Simulation summary

Calculations on a two-dimensional crystal of MoSTe (R3m) (thickness of 2 layers) with PBE+D3(BJ) (remark: doubtful) yield an ionization potential (IP) of 3.35 eV.
With AM05, we obtain for Zn substituting for Mg in a sheet of MgI2 (1 in 12) an ionization potential (IP) of 6.38 eV.
Calculations on a two-dimensional crystal of Ge2SSe (P2_1/m) (thickness of 4 layers) with DFT (LDA) yield an ionization potential (IP) of 4.94 eV. Experimentally, Ge2SSe (alloy, Pnma) has an ionisation energy of 5.6 eV (XPS).
Calculations on the AsGa3PSb(010) surface (Cm) (4.1 Å thick film) with PBE0@PBE yield an ionization potential (IP) of 5.93 eV.
With DFT-PBE, we obtain for the HgSe2Zn(11-20) surface (P3m1) (4.1 Å thick film) an ionization potential (IP) of 5.85 eV.
Calculations on a (010) slab of calcium orthoplumbate (Ca2PbO4) (Pbam) (19.8 Å thick film) with r2SCAN+rVV10 yield an ionization potential (IP) of 5.18 eV.
With DFT-PBEsol, we obtain for a thin film exposing the (10-10) face of aluminum arsenide (AlAs) (roughly 14 Å in thickness, outermost As sites occupied by P) an ionization potential (IP) of 5.49 eV.
Calculations on the layered hexagonal aluminum nitride(10-10) surface (14.3 Å thick film) with HSE06@PBE yield an ionization potential (IP) of 5.43 eV. Measurements on AlN (P63mc) find an ionisation energy of 9.5 eV (air-exposed epitaxial film, unchanged after sputter and anneal, synchrotron ARUPS).